Within HSE06, AcTaO4 in Cmc21 is found to have a calculated least direct gap of 4.93 eV, a calculated band gap with spin-orbit coupling of 4.75 eV, a density of 9.20 g/cm³ and an energy above competing phases of -79 meV/atom. Ca2Ni7 in R-3m, No. 166 (elements: metals) was studied in r²SCAN, where its energy of the cheapest swap of two unlike atoms equals 2.45 eV. Within r²SCAN, Pd2Cu in I4/mmm, No. 139 is found to have a volume of 13.8 Å³ per atom. Ti4Nb4Re4Hg3 (001) in I4/mmm, No. 139 (slab: large) was studied in r²SCAN, where its adsorption energy of H by r2SCAN equals 0.53 eV. Ni3B in Pnma, No. 62 was studied in RPBE (remark: +2.20 eV and +1.37 eV on other faces), where its adsorption energy of C by RPBE equals 2.10 eV. Ag2CdSnSe2S2 in C2 was studied in r2SCAN+rVV10, where its volume equals 25.8 Å³ per atom. Within r2SCAN+rVV10, K2SnTe5 in I4/mcm, No. 140 is found to have a net magnetic moment of 0.00 μB per atom. Within r2SCAN+rVV10, ZnIn2SiP4 in I-4, No. 82 is found to have a bulk modulus of 82 GPa. Within the study of a defect (r2SCAN, against HSE06's band edges), Al on Ti's site in Rb2LaTi2O6F in I4/mmm is found to have a dopant's formation energy in mid-gap of 1.45 eV. Within r²SCAN, ZnBeTe2 in R3m, No. 160 is found to have a volume of 25.6 Å³ per atom. Within r²SCAN, BaFeO2 in P4/mmm, No. 123 is found to have a density of 5.99 g/cm³, an energy above competing phases of 92 meV/atom, a cohesive energy of 5.23 eV/atom and a states at Fermi level of 0.02 per eV per atom. Cu3Cd2In3Si4S16 in P-4 was studied in r²SCAN, where its shear modulus equals 21 GPa and its Young's modulus equals 55 GPa. Within HSE06, NaCaSb in Pnma, No. 62 is found to have a calculated band gap of 1.73 eV. In the lab, LaIrSi (P213) shows a volume of 21.47 Å³/atom (diffraction). Within r²SCAN, LaIrSi in P2_13, No. 198 (spin polarisation off) is found to have a volume of 22.0 Å³ per atom. Within r²SCAN, ScTi3Ni3Pt9 in P4/mmm, No. 123 is found to have a formation energy of -0.91 eV per atom. Within HSE06, BaBeO2 in Fmmm, No. 69 is found to have a calculated least direct gap of 5.07 eV and a calculated band gap with spin-orbit coupling of 4.52 eV. Within rev-vdW-DF2, Sb2AsI9Br6Cl18 in P-1 is found to have a formation energy of -0.42 eV per atom. Within r2SCAN+rVV10, ZnBe3Te4 in P6_3mc, No. 186 is found to have a bulk modulus of 58 GPa. Sc2BiSe (10-14) in R-3m, No. 166 was studied in r²SCAN, where its work function equals 3.54 eV. Within B3LYP, Zn8Be8Ge15WN32 in P-4 (remark: the magnetic order is undecided) is found to have a largest atomic moment of 0.75 μB and a magnetisation of 0.03 T. Within r2SCAN+rVV10, Rb4K4Hg3CdTe4 (102) in P4mm, No. 99 is found to have a surface energy of 0.36 J/m². 2H-LiTaS2 was studied in r²SCAN, where its density equals 6.64 g/cm³, its energy above competing phases equals 40 meV/atom and its cohesive energy equals 5.24 eV/atom. Within r²SCAN, Sc15Pd4Al5 in R3m, No. 160 is found to have a density of 4.13 g/cm³, an energy above competing phases of 26 meV/atom, a cohesive energy of 4.47 eV/atom and a states at Fermi level of 0.86 per eV per atom. Within r²SCAN, Li3CdSbO5 in P-1, No. 2 is found to have an electronic permittivity by r2SCAN of 3.68. Within r²SCAN, MgGaBr3 in Pnma, No. 62 is found to have a formation energy of -1.24 eV per atom. Within r²SCAN, TbNi2Si2 in I4/mmm is found to have a formation energy of -0.88 eV per atom. Within r2SCAN+rVV10, the (113) surface of BaAu2Te2 in Fmmm is found to have an ionization potential of 4.84 eV. Within r2SCAN+rVV10, CuAlI4 in P-42c is found to have a shear modulus of 10 GPa and a Young's modulus of 25 GPa. GdHf16V(CN2)9N18 in P3 (temperature: 1600) was studied in PET-OMat, by classical dynamics, where its mean linear thermal expansion from 300 K to 1600 K in dynamics under a universal potential equals 9.8 10⁻⁶/K. TlAgCd2Se4 in I-42m, No. 121 was studied in r²SCAN, where its bulk modulus equals 49 GPa. Within r2SCAN+U, V3As2O9 in P4bm, No. 100 (remark: the magnetic order is undecided) is found to have a largest atomic moment of 0.71 μB, a magnetisation of 0.06 T and a lead of parallel spins over the best other order of -5.8 meV per magnetic atom. Within HSE06, Ti16Ge8O47Se in P1, No. 1 is found to have a net magnetic moment of 0.00 μB per atom.